Simulation summary

Crystal, Space group, System, experiment, Theory, Remark, Result
MgCdZn2S4, P3m1, P3m1 atomic arrangement with 30% mixed pairs, -, PET-OMat-S (machine-learned potential), -, formation energy per atom -0.90 eV/atom
ordered Ga0.75Al0.25N, Pmc2_1, "uniaxial strain ∥ [100]: +3%, transverse dimensions constant", -, PET-OMAD-S (machine-learned potential), -, "strain energy 10.03 meV/atom; uniaxial stress (+ tensile, − compressive) 9.373 GPa"
MgO, Fm-3m, -, "shear modulus 130.2 GPa (periclase (rocksalt), 298 K, adiabatic), Young's modulus 320 GPa (cubic), Poisson's ratio 0.18 (295 K, Voigt-Reuss-Hill average of measured elastic constants), longitudinal speed of sound 9.692 km/s (periclase, single crystal, 298 K, isotropic average from single-crystal data), transverse speed of sound 5.76 km/s (293 K)", SevenNet-0 (machine-learned potential), -, "G_VRH 87.87 GPa; VRH-averaged elastic modulus E 215.1 GPa; energy relative to wurtzite -79.00 meV/atom; isotropic Poisson ratio (VRH) 0.224; speed of sound (longitudinal, polycrystalline) 8.431 km s⁻¹; speed of sound (shear waves, polycrystal) 5.028 km s⁻¹"
CrVN2Cl2, P-6m2, -, -, rev-vdW-DF2, not the ground state, DOS within ~0.2 eV of EF 0.681 states/eV per atom; DOS spin polarization near EF 79.41 %; maximum local spin moment 3.536 Bohr magnetons
LiCo2O3, C2/c, -, -, GGA-PBE, doubtful: it includes the strain energy of another functional's geometry, formation energy per atom -1.19 eV/atom
rock-salt AgF, Fm-3m, -, -, GGA-PBEsol, -, ⟨vF⟩ 2.144 10⁵ m/s
C3Si5, Cm, -, -, GGA-PBEsol, -, "mass density 2.949 g/cm3; average nearest-neighbor distance 1.822 Å; a-axis lattice constant 10.99 Å; lattice parameter b 3.141 Å; unit cell dimension c 5.841 Å; ∠(a, c) of the conventional cell 99.86 degrees"
ilmenite MnNiO3, R-3, -, "a = 4.905 Å (ilmenite, 298 K)", PBE+U, -, a-axis lattice constant 4.978 Å; unit cell dimension c 13.77 Å